First-principles data

Formula & Space group & System & Method & Remark & Top optical phonon [cm⁻¹] & measured \\
\hline
Ca4Si2Se7S & Pm & +1.6% biaxial strain in the (100) plane & r2SCAN & without LO-TO splitting & 477 & - \\
InAl5As3Sb3 & P3m1 & - & r2SCAN & without LO-TO splitting & 372 & - \\
SnC6Si & P3m1 & - & HSE06 & without LO-TO splitting & 1222 & - \\
Lu4Ti2MgZnN2 & I4/mmm & on the lattice of Sc4Ti2MgZnN2 & r2SCAN & without LO-TO splitting & 606 & - \\
Ga2TeSe & P-6m2 & -2.4% uniaxial strain along [11-20] & rVV10 & without LO-TO splitting & 277 & - \\
InAl3PAs3 & Pmm2 & -1% uniaxial strain along [010] & PBEsol & without LO-TO splitting & 414 & - \\
AlSb & F-43m & +1% uniaxial strain along [110] & r2SCAN & without LO-TO splitting & 315 & unstrained AlSb (F-43m): highest zone-centre phonon 319 cm⁻¹ (infrared reststrahlen reflectivity) \\
Ti6InBi & P-6m2 & - & r2SCAN & without LO-TO splitting & 263 & - \\
Hg4CdSeTe4 & R3m & +1.2% shear strain between [11-20] and [0001] & PET-OMat-S+D3(BJ) (machine-learned potential) & without LO-TO splitting & 160 & - \\
Mg2Pd3Ga & P-3m1 & - & PET-OMAD-S (machine-learned potential) & without LO-TO splitting & 297 & - \\
Ca2Al2Se5 & P-3m1 & +1% biaxial strain in the (0001) plane & MACE-MPA-0+D3(BJ) (machine-learned potential) & without LO-TO splitting & 441 & - \\
SrGeAs2O8 & C2/m & - & r2SCAN & without LO-TO splitting & 939 & - \\
Ti2Pt2GeC & R3m & - & LDA & without LO-TO splitting & 356 & - \\
ScGaAlN3 & Imm2 & at 2.5 GPa & PBEsol & without LO-TO splitting & 642 & - \\
zircon-type bismuth orthovanadate & - & - & PBEsol & without LO-TO splitting & 862 & highest zone-centre phonon 858 cm⁻¹ (Raman) \\
zinc carbodiimide (ZnCN2) & R-3m & - & PBEsol & without LO-TO splitting & 2084 & - \\